DFT results

## ordered ZrI1.5Br0.5 (Cm, #8)
r2SCAN+rVV10 results
total magnetic moment per atom: 0.00 Bohr magnetons per atom

## Ba2InNbO6 (Fm-3m, #225)
r2SCANh results
calculated min. direct gap: 4.99 eV
density: 6.76 g/cc
energy relative to competing phases: -65 meV atom⁻¹

## Ca2BeN2 (Ibam)
r2SCAN+rVV10 results
volume per atom: 12.1 Å3/atom

## BaInSe2Cl (Pmc21, #26)
HSE06 hybrid DFT results
calculated band gap: 2.39 eV

## ScPdIn (P-62m, #189)
r2SCAN meta-GGA results
density: 7.63 g/cc
energy relative to competing phases: -23 meV atom⁻¹
cohesive energy Ec: 4.32 eV per atom
electronic density of states at the Fermi level N(EF): 0.68 per eV per atom

## K2AsH (Cmcm, #63)
HSE06 hybrid DFT results
calculated min. direct gap: 1.89 eV

## Ni2RhTiO6 (R3, #146)
r2SCAN meta-GGA results
maximum atomic magnetic moment μ_max: 1.47 Bohr magnetons
magnetisation μ0M: 0.35 T
magnitude of the spin polarisation of the Fermi-level density of states: 100 %
energy by which FM order is favored over the best competing order: 37 meV per magnetic atom

## ThPaPt2P2 (P-6m2, #187)
r2SCAN meta-GGA results
density: 12.88 g/cc
cohesive energy Ec: 6.43 eV per atom
electronic density of states at the Fermi level N(EF): 0.744 per eV per atom

## Cs2Se (Pbca)
r2SCAN meta-GGA results
total magnetic moment per atom: 0.00 Bohr magnetons per atom

## RhPb2 (I4/mcm, #140)
r2SCAN meta-GGA results
enthalpy of formation: -0.11 eV per atom

## Hg3FeSe4 (R3m, #160), double counting: fixed, kelvin: 600
PBEsol+DMFT at 600 K with a fixed double counting, paramagnetic results
gap in the paramagnetic DMFT spectral function: 0.0 eV
maximum persistent local magnetic moment along one axis in the paramagnetic state (DMFT): 3.4 Bohr magnetons
maximum DMFT instantaneous local moment √⟨m_z²⟩: 3.44 Bohr magnetons

## elpasolite K2NaScF6 (Fm-3m, #225)
DFT (PBE) results
volume per atom: 15.9 Å3/atom
measured: volume = 15.20 Å³/atom (diffraction)

## NiPtF6 (P-31c, #163)
DFT (PBE) results
volume per atom: 12.2 Å3/atom
measured: NiPtF6 (R-3): volume = 12.00 Å³/atom (diffraction)

## Bi2Se2S (P3m1, #156)
HSE06 hybrid DFT results
calculated min. direct gap: 1.25 eV

## LuYCo6B4 (P6/mmm)
r2SCAN meta-GGA results
maximum atomic magnetic moment μ_max: 0.59 Bohr magnetons
magnetisation μ0M: 0.05 T
magnitude of the spin polarisation of the Fermi-level density of states: 5 %
energy by which FM order is favored over the best competing order: -9 meV per magnetic atom

## Y2PF2 (R-3m, #166)
r2SCAN+rVV10 results
volume per atom: 17.8 Å3/atom

## TlAcTe2 (R-3m, #166)
optB88-vdW results
density: 7.07 g/cc

## KBe2F5 (I41, #80)
HSE06 hybrid DFT results
calculated min. direct gap: 9.33 eV

## Bi2CuS3Cl (Cm, #8)
vdW-DF3-opt2 results
volume per atom: 25.2 Å3/atom

## Li2CoTiO4 (P2/m, #10)
r2SCAN+U results
density: 4.20 g/cc
energy relative to competing phases: 36 meV atom⁻¹

## NaZnSiO3(OH) (P212121, #19)
r2SCAN+rVV10 results
volume per atom: 11.8 Å3/atom

## NaMn2F5 (P-1, #2)
r2SCAN meta-GGA results
total magnetic moment per atom: 0.62 Bohr magnetons per atom

## Li3NiMn2F12 (I41md, #109)
HSE06 hybrid DFT results
maximum atomic magnetic moment μ_max: 3.28 Bohr magnetons
magnetisation μ0M: 0.18 T
energy by which FM order is favored over the best competing order: -8 meV per magnetic atom

## TlVBr3 (P63/mmc, #194)
r2SCAN+U+rVV10 results
calculated band gap: 2.63 eV